Simulation summary

LDA run on 3R-MoSe2, +0.5% biaxial strain in the (0001) plane finished: calculated bandgap = 0.77 eV; vs experiment: MoSe2 (R3m): optical gap 1.54 eV (nanostructure, 1 layer, photoluminescence)
HSE06@PBE run on rhombohedral ZnSiN2 (R3m, #160) finished: calculated bandgap = 2.06 eV
HSEsol run on rock-salt NiO (remark: doubtful) finished: calculated bandgap = 0.00 eV; vs experiment: band gap 4.0 eV (NaCl type, approximate experimental value)
PBE+D3(BJ) run on hexagonal AlB7N8 (P-6m2, #187) finished: calculated bandgap = 2.39 eV
PBE0@PBE run on trigonal Zn8S7Se (P3m1, #156), +2% uniaxial strain along [0001] finished: calculated bandgap = 3.48 eV
GGA-PBE run on hexagonal ZnS (P63mc, #186) finished: calculated bandgap = 2.48 eV; vs experiment: ZnS (phase not stated): band gap 3.67 eV
HSE06@PBE run on SnGeSi2O8 (Pm), -0.75% biaxial strain in the (100) plane finished: calculated bandgap = 4.42 eV
PBE0 run on trigonal GaBN2 (P3m1, #156) finished: calculated bandgap = 5.50 eV
TPSS run on cubic KSn2 (Fd-3m, #227) finished: calculated bandgap = 0.00 eV
PBEsol0 run on double perovskite Ba2ScNbO6 (Fm-3m) finished: calculated bandgap = 4.97 eV
HSE06 run on cubic PbTiO3 (Pm-3m, #221), started as Pmmm finished: calculated bandgap = 2.65 eV
AM05 run on orthorhombic perovskite CaTiO3, +1% uniaxial strain along [001], other dimensions held finished: calculated bandgap = 2.37 eV; vs experiment: unstrained CaTiO3 (orthorhombic, Pnma): band gap 3.6 eV
HSEsol run on orthorhombic SiS2 (Ibam, #72) finished: calculated bandgap = 3.65 eV
GGA-PBE run on trigonal LaLuSc2O6 (P-3m1, #164), +0.5% biaxial strain in the (0001) plane finished: calculated bandgap = 3.10 eV
GGA-PBEsol run on trigonal In2GaAlN4 (P3m1, #156), -1.2% uniaxial strain along [0001] finished: calculated bandgap = 0.49 eV
HSE06@PBE run on monoclinic InGa5P3As3 (Cm, #8), -0.75% biaxial strain in the (001) plane finished: calculated bandgap = 1.50 eV
LDA run on orthorhombic Na2CrO4 (remark: doubtful) finished: calculated bandgap = 2.74 eV
GW (G₀W₀@PBE) run on rhombohedral NaNO3 (R32, #155) finished: calculated bandgap = 7.22 eV
LAK run on GeS, sheet finished: calculated bandgap = 0.84 eV
HSE06@PBE run on rhombohedral Zn2SnSiO6 (R3, #146), +2.4% biaxial strain in the (0001) plane finished: calculated bandgap = 3.76 eV
HSE06@PBE run on BaCa2F6 (P-3m1), -0.8% biaxial strain in the (0001) plane finished: calculated bandgap = 8.86 eV
GGA-PBEsol run on tetragonal Ba2FeNbO6 (P4/mmm, #123), spins ferromagnetic finished: calculated bandgap = 0.00 eV
r²SCAN run on SnMgSe2 (P-6m2) finished: calculated bandgap = 0.00 eV
HSE06 run on rhombohedral PbSc2TiO6 (R32, #155), at 3 GPa finished: calculated bandgap = 2.48 eV